First-principles data

With MACE-MPA-0 (machine-learned potential), we obtain for In₃STe₂ (space group P-3m1) ((0001) plane strained biaxially by -0.75%) an atomic volume of 28.1 A^3/atom. Calculations on lithium metaniobate (space group C2/m) with HSE06@PBE yield a calculated minimum vertical band gap of 5.703 eV. As measured, LiNbO3 (R3c) has a smallest direct gap of 4.3 eV (single crystal, 298 K, direct transition). Calculations on Ba₂Ge₄Ni₅ (space group C2/m) ((010) plane strained biaxially by -0.8%) with r2SCAN yield a length of lattice vector a of 12.37 Å, a b lattice parameter of 4.046 Å, a unit-cell parameter c of 9.463 Å, a crystallographic density Dx of 6.854 g/cm^3, a mean nearest-neighbor separation of 2.491 Å and a shortest center-to-vertex distance in the Ba coordination polyhedron of 3.359 Å. Measurements on Ba2Ge4Ni5 (C2/m) find a = 12.523, b = 4.056, c = 9.503 Å (on the paper's own axes). Calculations on ordered Sn₀.₅Si₀.₅O₂ (space group P2₁/c) with r2SCAN yield a length of lattice vector a of 5.269 Å, a b lattice parameter of 4.537 Å, a unit-cell parameter c of 5.284 Å, a crystallographic density Dx of 5.960 g/cm^3, a mean nearest-neighbor separation of 1.818 Å and a lattice angle β of the conventional cell of 111.6 degrees. Calculations on InMnPt (space group P6₃/mmc) with AM05 yield an electronic density of states near the Fermi level (within about 0.2 eV) of 0.568 states/eV per atom, a near-EF spin polarization of -36.49 % and a highest spin magnetic moment among all atomic sites of 3.832 Bohr magnetons. With LDA, we obtain for Al₃CoCu₃ (space group R3m) a calculated band gap of 0.00 eV. With LAK, we obtain for HfWO5 (space group I4mm) (at 6 GPa) a calculated minimum vertical band gap of 2.235 eV. With PBEsol, we obtain for FeO₆PbZr₂ (space group P4/mmm) (using the PbCaZr₂O₆ cell parameters) a net spin moment of 0.40 μ_B/atom. Calculations on Ge₆O₈Si (space group P6₃mc) with PBE yield a crystallographic density Dx of 3.883 g/cm^3, a mean nearest-neighbor separation of 1.845 Å, a length of lattice vector a of 7.102 Å, a unit-cell parameter c of 11.59 Å and a mean distance d_avg of the 2 nearest atoms from the Ge site of 1.937 Å. Calculations on C₆Si₅Sn (space group P3m1) with PBEsol yield a me* of 0.41 m_e. With MACE-MPA-0 (machine-learned potential), we obtain for N₂Rb₂TeZn₃ (space group P6/mmm) an atomic volume of 27.5 A^3/atom. With rigid-ion Morse (force field), we obtain for Ba₂O₉SrTi₃ (space group Cmmm) ((001) plane strained biaxially by +2%) an E(ε) − E(0) of 6.505 meV/atom and a mean in-plane normal stress in the tension-positive convention of 4.040 GPa. With PBEsol, we obtain for matlockite (ClFPb) (at 4 GPa) an atomic volume of 18.7 A^3/atom. Measurements on ClFPb (P4/nmm) at ambient pressure find a volume of 20.31 Å³/atom (diffraction). Calculations on CuRh (space group R-3m) (at 12 GPa) with r2SCAN yield a crystallographic density Dx of 11.30 g/cm^3, a mean nearest-neighbor separation of 2.564 Å and a minimum distance from Rh to any other atom of 2.564 Å. With r2SCAN, we obtain for AgCoMnF6 (space group P321) a highest spin magnetic moment among all atomic sites of 3.960 Bohr magnetons. With r2SCAN, we obtain for dilithium oxide (space group Fm-3m) (at 4 GPa) a length of lattice vector a of 4.513 Å, a crystallographic density Dx of 2.159 g/cm^3, a mean nearest-neighbor separation of 1.954 Å, a shortest center-to-vertex distance in the Li coordination polyhedron of 1.954 Å, a maximum first-shell Li–neighbour separation r_max of 1.954 Å and a relative change in volume ΔV/V0 of -3.859 %. In experiments on Li2O (Fm-3m) at ambient pressure, a = 4.612 Å (diffraction). In experiments on Li2O (fluorite, Fm-3m) at ambient pressure, the density is 2.01 g/cm³ (X-ray). With PBE, we obtain for MoO₆Re (space group P4/mmm) an electronic density of states near the Fermi level (within about 0.2 eV) of 0.161 states/eV per atom. With PBE+U, we obtain for In₂O₉V₄ (space group C2/m) a highest spin magnetic moment among all atomic sites of 1.120 Bohr magnetons. With PBE, we obtain for MoPAs (space group Cmc21) (+1.2% uniaxial strain along [100]) an atomic volume of 16.1 A^3/atom. Calculations on CNNbZr (space group R3m) ((0001) plane strained biaxially by +2%) with PBE yield an electronic density of states near the Fermi level (within about 0.2 eV) of 0.360 states/eV per atom, a mean Fermi speed of 6.348 10⁵ m/s, an E(ε) − E(0) of 14.07 meV/atom and a mean in-plane normal stress in the tension-positive convention of 9.577 GPa. With r2SCAN, we obtain for Ag2Li2PF (space group P4mm) (at 10 GPa) an atomic volume of 13.0 A^3/atom. Calculations on Co₂Fe₃O₅ (space group R-3m) (uniaxial strain ε = -0.5% along [0001]) with PBEsol (remark: doubtful) yield a net spin moment of 1.79 μ_B/atom. Calculations on O₄TiW (space group Cmmm) with PBE yield a lowest ω_opt(Γ) (< 0 if imaginary) of 126.7 cm^-1. Calculations on an isolated sheet of BiGeInTe₄ with PBEsol (remark: doubtful) yield an ionization potential of 4.37 eV. Calculations on manganese monoselenide (space group R-3m) (using the MnS cell parameters) with WC+U yield a highest spin magnetic moment among all atomic sites of 4.334 Bohr magnetons. With PBE0, we obtain for Cd2ZnTe3 (space group Imm2) (-0.75% uniaxial strain along [001]) a calculated band gap of 2.37 eV. Calculations on ordered Sn₁.₅Ge₀.₅SiN₄ (space group Pm) ((001) plane strained biaxially by +2%) with PBEsol yield a me* of 0.24 m_e. With PBE0, we obtain for ordered Hf₀.₅Ti₀.₅O₂ (space group P-42₁m) a calculated band gap of 4.59 eV. In experiments on Hf0.5Ti0.5O2 (orthorhombic, Pbcn), the optical gap is 3.42 eV (nanostructure, nanocrystalline sputtered film, allowed indirect transition, optical transmission). Calculations on HfO₉Sr₃Ti₂ (space group P4/mmm) with HSE06 yield a calculated band gap of 3.26 eV. With PW91, we obtain for BiFe₂O₆Sb (space group Cm) ((100) plane strained biaxially by +2%) a highest spin magnetic moment among all atomic sites of 3.855 Bohr magnetons. With LDA, we obtain for MgAgSb (space group F-43m) (-1.2% biaxial strain in the (001) plane) an electronic density of states near the Fermi level (within about 0.2 eV) of 0.164 states/eV per atom and a mean Fermi speed of 7.178 10⁵ m/s. Calculations on gallium sesquioxide (space group R-3c) (using the Sc₂O₃ cell parameters) with PBEsol yield a me* of 0.10 m_e. As measured, Ga2O3 (β, C2/m) has an electron mass of 0.28 m_e (isotropic average, n-type, optical Hall effect).